{"compound": "MnP-type nickel monosilicide", "space_group": "Pnma", "method": "BLYP", "unit-cell parameter a [angstrom]": 5.260, "lattice constant b [angstrom]": 3.404, "c lattice constant [angstrom]": 5.775, "expt.": "a = 5.178, b = 3.331 Å (orthorhombic Pnma, Pnma setting, powder XRD, on the paper's own axes)"}
{"compound": "rock-salt TaC", "space_group": "Fm-3m", "method": "PBE0", "unit-cell parameter a [angstrom]": 4.449, "expt.": "a = 4.455 Å (rock-salt (B1), most probable value of several determinations)"}
{"compound": "β-NaFeO2-type lithium gallium sulfide", "method": "r2SCAN+D4", "unit-cell parameter a [angstrom]": 6.502, "lattice constant b [angstrom]": 7.826, "c lattice constant [angstrom]": 6.215, "expt.": "a = 6.513, b = 7.863, c = 6.218 Å (diffraction, on the paper's own axes)"}
{"compound": "Lu5Si3", "space_group": "P63/mcm", "method": "MS2", "unit-cell parameter a [angstrom]": 8.158, "c lattice constant [angstrom]": 6.070, "expt.": "a = 8.241 Å (Mn5Si3 type)"}
{"compound": "Ti2GaN MAX phase", "method": "PBE+D3", "unit-cell parameter a [angstrom]": 2.975, "c lattice constant [angstrom]": 13.181, "expt.": "a = 3, c = 13.3 Å"}
{"compound": "C15 YIr2", "space_group": "Fd-3m", "method": "optB86b-vdW", "unit-cell parameter a [angstrom]": 7.537, "expt.": "a = 7.5 Å (diffraction)"}
{"compound": "chalcopyrite silver aluminium selenide", "space_group": "I-42d", "method": "rVV10", "unit-cell parameter a [angstrom]": 6.071, "c lattice constant [angstrom]": 11.108, "expt.": "a = 5.968, c = 10.77 Å (chalcopyrite, 298 K)"}
{"compound": "alpha-tungsten", "method": "DFT-LDA", "unit-cell parameter a [angstrom]": 3.135, "expt.": "a = 3.165 Å (powder, X-ray diffraction standard value)"}
{"compound": "copper diphosphide", "space_group": "P21/c", "method": "MS2", "unit-cell parameter a [angstrom]": 5.761, "lattice constant b [angstrom]": 4.772, "c lattice constant [angstrom]": 7.462, "β [°]": 112.72, "expt.": "a = 5.8, b = 4.806, c = 7.526 Å (X-ray diffraction, on the paper's own axes)"}
{"compound": "rocksalt barium selenide", "method": "GGA-PBEsol", "unit-cell parameter a [angstrom]": 6.551, "expt.": "a = 6.6 Å"}
{"compound": "divanadium carbide", "space_group": "Pbcn", "method": "revPBE+D3", "unit-cell parameter a [angstrom]": 4.466, "lattice constant b [angstrom]": 5.653, "c lattice constant [angstrom]": 4.945, "expt.": "a = 4.567, b = 5.744, c = 5.026 Å (diffraction, on the paper's own axes)"}
{"compound": "monoclinic germanium phosphide", "space_group": "C2/m", "method": "optB88-vdW", "unit-cell parameter a [angstrom]": 15.465, "lattice constant b [angstrom]": 3.686, "c lattice constant [angstrom]": 9.330, "β [°]": 101.54, "expt.": "a = 15.14, b = 3.638, c = 9.19 Å (on the paper's own axes)"}